compound & space group & system & method & remark & result & experiment \\
\hline
ZnIn$_2$S$_4$ & R3m & - & HSE06 & - & theoretical least direct gap 1.08 eV & ZnIn2S4 (hexagonal, P63mc): band gap 2.4 eV (powder, UV-vis diffuse reflectance) \\
La4Se4I & I4/m & - & r²SCAN & - & theoretical band gap 0.0 eV & - \\
Li$_{10}$Au$_3$Zn$_4$GaAl$_2$As$_{10}$ & C2 & - & HSE06 & - & volume 18 Å³ per atom & - \\
delafossite CuFeO$_2$ & - & temperature: 300 & HSE06 & - & share of the heat-carrying phonons' scattering that is by four-phonon collisions at 300 K by the Boltzmann equation in HSE06 10.7 %; free path beyond which half of the heat is carried at 300 K by the Boltzmann equation in HSE06 124.2 nm & - \\
WIrB$_4$ & Pmma & - & r²SCAN & - & magnetic moment 0.0 μB per atom & - \\
SrSn$_2$Bi & P4/mmm & - & r²SCAN & - & magnetic moment 0.0 μB per atom & - \\
LaBi$_2$ & C2/m & - & r²SCAN with the coupling to phonons & - & Sommerfeld coefficient γ in r2SCAN 4.06 mJ/(mol K²) & - \\
ReRuOsB$_6$ & Amm2 & - & Meep, on r²SCAN & - & wire-grid extinction ratio at 248 nm 40.0 dB; wire-grid transmittance at 248 nm 41 % & - \\
InSiPS & Pmn2$_1$ & - & r²SCAN+rVV10 & - & formation energy -0.3 eV per atom & - \\
AlVO$_4$ & Cmm2 & - & DD-RSH-CAM & - & theoretical excess of the least direct gap over the band gap by DD-RSH-CAM 0.06 eV & - \\
InSnTaO$_6$(11$\bar{2}$0) & P312 & - & r²SCAN & - & surface energy 1.1 J/m² & - \\
Si13As9 & P2/m & - & HSE06 & - & theoretical least direct gap 1.64 eV & - \\
c-BN & - & - & r²SCAN, harmonic & - & lowest optical phonon at Γ (negative if imaginary) by r2SCAN 1044 cm⁻¹; highest phonon at Γ without the LO shift by r2SCAN 1044 cm⁻¹; lowest phonon among the waves that double the cell (negative if imaginary) by r2SCAN 498 cm⁻¹; most imaginary phonon (negative, or 0 if there is none) by r2SCAN 0 cm⁻¹; top of the phonon spectrum by r2SCAN 1302 cm⁻¹; mean phonon frequency by r2SCAN 857 cm⁻¹ & highest zone-centre phonon 1055 cm⁻¹ (zinc blende, UV Raman) \\
GeTa$_8$TeO$_{25}$(121) & I$\bar{4}$ & - & r²SCAN & may be polar & surface energy 1.2 J/m² & - \\
Mg$_4$ZnSeS$_4$ & R3m & - & HSE06 & - & theoretical least direct gap 3.25 eV; theoretical band gap with spin-orbit coupling 3.11 eV; density 2.69 g/cm³; energy above competing phases 22 meV/atom & - \\
Na$_2$PbNiO$_4$ & C2/m & - & r²SCAN+U & - & bulk modulus 102 GPa & - \\
RhAsSe & Pbca & - & HSE06 & - & theoretical band gap 1.3 eV & - \\
Fe$_2$Ni & I4/mmm & - & r²SCAN & - & density 8.24 g/cm³; energy above competing phases 26 meV/atom; cohesive energy 4.71 eV/atom; states at Fermi level 0.66 per eV per atom & - \\
TaCu$_3$Po$_4$ & P$\bar{4}$3m & temperature: 900, carriers: electrons, doping: 19 & r²SCAN & - & longitudinal modulus, as AMSET was given it 58 GPa & - \\
Hf$_2$TiO$_6$ & P2$_1$/c & - & r²SCAN & - & formation energy -3.7 eV per atom & - \\
hexagonal MoP & - & - & r²SCAN & - & phonon-limited resistivity at 300 K along the best direction in r2SCAN, with any correction for spin-orbit coupling 9.09 μΩ cm & - \\
Mg5Ni5Sb & P3m1 & - & r²SCAN & - & formation energy -0.2 eV per atom & - \\
LiGaGe$_2$N$_4$ & I$\bar{4}$2m & temperature: 300 & r²SCAN+rVV10 & - & lattice thermal conductivity in its best direction at 300 K by the Boltzmann equation in r2SCAN 81.25 W/(m K); mean lattice thermal conductivity with one isotope of each element at 300 K by the Boltzmann equation in r2SCAN 91.66 W/(m K); share of the heat-carrying phonons' scattering that is by four-phonon collisions at 300 K by the Boltzmann equation in r2SCAN 1.6 %; free path beyond which half of the heat is carried at 300 K by the Boltzmann equation in r2SCAN 254.2 nm; lattice thermal conductivity along a at 300 K by the Boltzmann equation in r2SCAN 81.25 W/(m K); lattice thermal conductivity along b at 300 K by the Boltzmann equation in r2SCAN 81.25 W/(m K) & - \\
Hg2SnS2Br2 & P21/c & - & HSE06 & - & theoretical least direct gap 2.84 eV; theoretical band gap with spin-orbit coupling 2.67 eV & - \\
WO$_2$ & I4/m & - & HSE06 & - & magnetic moment 0.0 μB per atom & - \\
ordered In$_{0.8}$Al$_{0.2}$ & I4/m & - & r²SCAN+rVV10 & - & volume 24 Å³ per atom & - \\
La$_4$Si$_3$ & I$\bar{4}$3d & temperature: 600, bands: hse06 & Boltzmann transport at a constant relaxation time (r²SCAN's bands fitted to HSE06's, with spin-orbit coupling) & - & Seebeck coefficient without doping at 600 K 11 μV/K & - \\
MgIn$_2$SnN$_4$ & Pmn2$_1$ & - & r²SCAN & - & electronic permittivity by r2SCAN 6.60 & - \\
Sm$_7$Mo$_7$O$_{30}$ & P$\bar{1}$ & - & r²SCAN+U & - & shear modulus 61 GPa; Young's modulus 161 GPa & - \\
Sc3AlB8 & P6/mmm & - & r²SCAN & - & shear modulus 186 GPa; Young's modulus 426 GPa & - \\
ScAl$_6$N$_7$ & P6$_3$ & - & r²SCAN & - & bulk modulus 199 GPa & - \\
KBa$_7$Fe$_2$Ti$_3$Nb$_3$O$_{24}$ & R3m & - & PBEsol+U & without LO-TO splitting & highest zone-center phonon 797 cm⁻¹ & - \\